LuPd2Sb (Fm-3m): calculated and measured properties

### Lattice constant a
| source | value | notes |
|---|---|---|
| PBEsol | 6.648 Å | calculated |
| r2SCAN | 6.694 Å | calculated |
| lab | 6.626 Å | polycrystal, powder X-ray diffraction |